Computed values

monoclinic PdNiSi2 (P21/m, monoclinic)
functional: GGA-PBE
bulk modulus B: 159 GPa

trigonal Si4Ge3Sn (P3m1, trigonal)
functional: WC
theoretical E_gap: 0.0 eV

MgTe (magnesium telluride), (11-20) thin film, ~9 Å thick
functional: LAK
theoretical E_gap: 3.5 eV

hexagonal Ge3Si3N8 (P-6, hexagonal), neutral Ge_i center, 28 atoms per supercell, pure elements as reference
functional: GGA-PBEsol
defect formation enthalpy ΔHf: 4.9 eV

gamma-indium monoselenide (R3m, rhombohedral), atomically thin sheet, 1 monolayer
functional: PBE+D3(BJ)
conduction band minimum below the vacuum level: 4.4 eV
experimental value: InSe (layered, R3m): electron affinity 4.45 eV (few layers)

orthorhombic HfZrSi2 (Pmc21, orthorhombic), (010)-oriented surface, 5.3 Å thin film
functional: GGA-PBEsol
work function φ: 4.0 eV

C15 Be2Ta, Cu_Ta center, 1 out of 8
functional: GGA-PBEsol
substitutional energy: 0.5 eV

SrMn2As2 (P-3m1), (11-20) surface, 7.9 Å film
functional: GGA-PBEsol
remark: not the ground state
surface energy σ: 0.9 J/m2

orthorhombic BaCl2 (Pnma), (010) surface, 9.4 Å film
functional: HSE06@PBE
conduction band minimum below the vacuum level: 1.4 eV

rutile GeO2 (P42/mnm), P substituting for O, 1 in 16
functional: GGA-PBEsol
substitutional energy: 6.9 eV

fluorite cadmium fluoride (Fm-3m, cubic), (110)-oriented surface, 9.5 Å thin film
functional: GGA-PBEsol
average nearest-neighbour interatomic distance: 2.287 Å
z_max − z_min of the slab's atomic positions: 7.680 Å
closest atom–atom distance: 2.247 Å

β-Ge3N4 (P63/m), (0001) surface, 4.7 Å film
functional: PET-OMat-S (machine-learned potential)
surface energy σ: 2.0 J/m2

orthorhombic WRuO4 (Cmmm, orthorhombic), (100)-oriented surface, 10.1 Å thin film
functional: r²SCAN
remark: doubtful: it includes the strain energy of another functional's geometry
surface energy σ: 1.8 J/m2

NaCl-type thallium bromide, neutral Va_Tl center, supercell size: 32 atoms
functional: r²SCAN
theoretical largest eigenvalue gap in the neighborhood of the Fermi level: 2.633 eV
theoretical electronic gap between occupied and empty levels: 0.000 eV
experimental value: undoped TlBr (Pm-3m): band gap 2.68 eV

orthorhombic GeCu2O4 (Fddd, orthorhombic), Sb_Ge center, 1 out of 4
functional: GGA-PBEsol
mean density of states in a window of roughly ±0.4 eV centred on EF: 0.484 states/eV per atom

rhombohedral LaYAl2O6 (R32, rhombohedral)
functional: GGA-PBE
remark: doubtful
orientationally averaged effective hole mass (harmonic average): 1.004 m0

ZrTiSeO5, sheet
functional: GGA-PBEsol
average nearest-neighbour interatomic distance: 1.891 Å
vertical height h between the lowest and highest atoms: 5.054 Å
lattice constant a: 3.180 Å
cell length b: 3.963 Å
average O nearest-neighbor distance: 1.807 Å

α-Zr (P63/mmc), (11-20) surface, 9.7 Å film
functional: GGA-PBEsol
remark: doubtful: it includes the strain energy of another functional's geometry
surface energy σ: 1.8 J/m2
experimental value: Zr (α (hcp), P63/mmc): mean surface energy 1.9 J/m²

NaBiSSe (Pmn21), (100) surface, 8.4 Å film
functional: GGA-PBE
average nearest-neighbour interatomic distance: 2.810 Å
z_max − z_min of the slab's atomic positions: 6.689 Å
closest atom–atom distance: 2.694 Å

MoN (molybdenum mononitride), (11-20) thin film, about 7 Å thick, with titanium in place of the outermost molybdenum
functional: GGA-PBE
average nearest-neighbour interatomic distance: 2.095 Å
vertical height h between the lowest and highest atoms: 5.468 Å
minimum distance d_min from a substitution site to any atom in the rest of the slab: 2.015 Å

orthorhombic Ta2O5 (tantalum pentoxide) (Cmmm, orthorhombic), (010)-oriented surface, 6.5 Å thin film
functional: RPBE
remark: doubtful: it includes the strain energy of another functional's geometry
surface energy σ: 0.4 J/m2

orthorhombic HfGeW2O10 (Pmm2, orthorhombic)
functional: GGA-PBE
remark: doubtful: the cell and its end members may not have kept one structure
ΔH_mix relative to HfWO5 (Pmma) and GeWO5 (Pmma): -15.49 meV/atom

tetragonal ZrCuSiAs (P4/nmm, tetragonal)
functional: GGA-PBEsol
enthalpy of formation: -0.7 eV/atom

TiVCr2O4Cl4, sheet
functional: PBE+D2
remark: doubtful
work function φ: 4.9 eV